DFT results

Within GFN1-xTB (tight binding), bct Sn [I4/mmm] (-1.2% biaxial strain in the (110) plane) (remark: doubtful: it relaxed to a cell whose proportions differ from the given one's by over 8%) is found to have a volume of 20.0 Å³/atom. When unstrained Sn (I4/mmm) is measured, the volume is 29.51 Å³/atom (diffraction).
LaCuOS [P4/nmm] (+1.5% biaxial strain in the (110) plane, other dimensions held) was studied in PET-OMat-S (machine-learned potential), where its energy relative to the unstrained cell equals 4.196 meV/atom and its mean in-plane stress, positive in tension equals 2.556 GPa.
Pd2GeSi [P4mm] was studied in PBEsol (remark: doubtful), where its density of states within about 0.2 eV of the Fermi level equals 0.242 states/eV per atom.
Ge2Sb2Te5 [Cm] (+3% uniaxial strain along [001]) was studied in r2SCAN, where its energy relative to the unstrained cell equals 4.272 meV/atom and its uniaxial stress, positive in tension equals 1.331 GPa.
Within EAM (force field), cubic FeCoNi2 [F-43m] is found to have a volume of 11.3 Å³/atom.
Within PBEsol, tetragonal SrPbHfTiO6 [I-4] (-1% biaxial strain in the (100) plane) (remark: doubtful) is found to have a hole mass (harmonic mean over directions) of 1.265 m_e.
Within PBE+D3(BJ), monoclinic In2GaSe3 [C2/m] (-3% biaxial strain in the (001) plane) is found to have a volume of 25.1 Å³/atom.
Within GW (G0W0@PBE), rhombohedral MgPbSSe [R3m] is found to have a theoretical band gap of 1.30 eV.
orthorhombic Pb2HfTiO6 [Pmm2] was studied in MACE-MPA-0 (machine-learned potential), where its lowest optical phonon at the zone centre (negative if imaginary) equals -48.29 cm⁻¹.
Within r2SCAN, monoclinic ZrTi3O8 [P2] (-1.6% uniaxial strain along [001]) is found to have a lattice constant a of 4.704 Å, a lattice constant b of 5.576 Å, a lattice constant c of 4.898 Å, a density of 4.690 g/cm³, a mean distance to the nearest neighbour of 1.886 Å and a shortest distance from O to its first shell of neighbours of 1.858 Å.
Within LAK, rock-salt ZrN is found to have a density of states within about 0.2 eV of the Fermi level of 0.337 states/eV per atom, a mean Fermi velocity of 10.15 10⁵ m/s, a shear modulus (Hill average) of 148.6 GPa, a Young's modulus (Hill average) of 372.2 GPa, an elastic constant C11 of 526.6 GPa and an elastic constant C12 of 112.8 GPa. As measured, ZrN (Fm-3m) has a shear modulus of 153 GPa (rock salt, average shear modulus), a Young's modulus of 510 GPa (fcc), a C11 of 471 GPa (295 K, neutron scattering) and a C12 of 88 GPa (295 K, neutron scattering).
Within revPBE, tetragonal Ag2YInSe4 [I-4] is found to have an energy of formation of -0.73 eV/atom.
tetragonal ZrTiCo2Sb2 [P-4m2] was studied in BLYP (remark: doubtful), where its mean electronic relative permittivity equals 20.65 and its long-wavelength refractive index (mean over directions) equals 4.545.
A sheet of GaTe (+1.5% biaxial strain in its plane) was studied in PBE+D4, where its electron affinity equals 3.85 eV.
δ-WN [P-6m2] (-1% biaxial strain in the (0001) plane) was studied in WC, where its volume equals 10.1 Å³/atom. When unstrained WN (P-6m2) is measured, the volume is 10.23 Å³/atom (diffraction).
tetragonal SrTi3O6 [P4/mmm] was studied in PBEsol, where its lattice constant a equals 3.847 Å, its lattice constant c equals 7.664 Å, its density equals 4.792 g/cm³ and its mean distance to the nearest neighbour equals 2.062 Å.
Within PBE, Pb2ZrTiO6 [P4mm] (remark: doubtful) is found to have a lattice constant c of 4.430 Å.
tetragonal NaLiCl2 [P4/mmm] (-4.5% biaxial strain in the (001) plane, other dimensions held) was studied in PBE (remark: without LO-TO splitting), where its top optical phonon equals 282 cm-1.
orthorhombic HfTi8 [Amm2] (+1% biaxial strain in the (001) plane) was studied in PBEsol, where its longest distance from Hf to its first shell of neighbours equals 3.046 Å and its strain normal to the (001) plane equals -0.701 %.
Within PBEsol, AuGe2 [Fm-3m] is found to have a volume of 20.0 Å³/atom.
Pd5AuSn2 [Amm2] (at 4 GPa) was studied in PBEsol, where its lattice constant a equals 4.597 Å, its lattice constant b equals 5.680 Å, its lattice constant c equals 9.633 Å, its density equals 12.76 g/cm³, its mean distance to the nearest neighbour equals 2.765 Å and its shortest distance from Au to its first shell of neighbours equals 2.758 Å.
Within PET-OMAD-S (machine-learned potential), rutile MgF2 [P4_2/mnm] (-2.4% biaxial strain in the (001) plane) is found to have an energy relative to the unstrained cell of 7.588 meV/atom and a mean in-plane stress, positive in tension of -4.739 GPa.
tetragonal K2CuFeH6 [P4/mmm] was studied in PBE, where its energy of formation equals 0.04 eV/atom.
rhombohedral RbAuC2N2 [R-3] (+0.8% biaxial strain in the (0001) plane) was studied in PBE, where its theoretical smallest direct gap equals 3.422 eV.